Calculated properties

Cs6OTe2 (Fm-3m) | DFT-r2SCAN (remark: without LO-TO splitting) | highest zone-center phonon frequency 243 cm⁻¹
AuGaTe$_2$ (P1) | PET-OMat-S+D3(BJ) (machine-learned potential) (remark: without LO-TO splitting) | highest zone-center phonon frequency 235 cm⁻¹
NbPt$_2$ (Immm), uniaxial [010] strain of +3% | DFT-r2SCAN (remark: without LO-TO splitting) | highest zone-center phonon frequency 185 cm⁻¹
AuPt (P-6m2) | PET-OMat-S (machine-learned potential) (remark: without LO-TO splitting) | highest zone-center phonon frequency 124 cm⁻¹
Zr2SnS5Se (P3m1) | rVV10 (remark: without LO-TO splitting) | highest zone-center phonon frequency 330 cm⁻¹
Sr4BaTe5 (I4/mmm) | MACE-MPA-0 (machine-learned potential) (remark: without LO-TO splitting) | highest zone-center phonon frequency 134 cm⁻¹
VRh2Ga (Fm-3m) | PET-OMat-S (machine-learned potential) (remark: without LO-TO splitting) | highest zone-center phonon frequency 196 cm⁻¹
rhombohedral Bi$_2$Te$_3$, under 6 GPa pressure | rVV10 (remark: without LO-TO splitting) | highest zone-center phonon frequency 149 cm⁻¹ [measured: Bi2Te3 (R-3m) at ambient pressure: highest zone-centre phonon 132.1 cm⁻¹ (Raman)]
Ge$_2$Sn$_7$C (R3m) | DFT-r2SCAN (remark: without LO-TO splitting) | highest zone-center phonon frequency 529 cm⁻¹
L12 PdCu$_3$ (Pm-3m) | DFT (LDA) (remark: without LO-TO splitting) | highest zone-center phonon frequency 261 cm⁻¹
cubic CdS (F-43m), uniaxial [111] strain of +2.4% | DFT-r2SCAN (remark: without LO-TO splitting) | highest zone-center phonon frequency 224 cm⁻¹ [measured: CdS (F-43m): highest zone-centre phonon 246 cm⁻¹ (film, 4.1 nm, 100 K, in situ resonant Raman)]
InAl4PAs4 (Imm2) | DFT-PBEsol (remark: without LO-TO splitting) | highest zone-center phonon frequency 415 cm⁻¹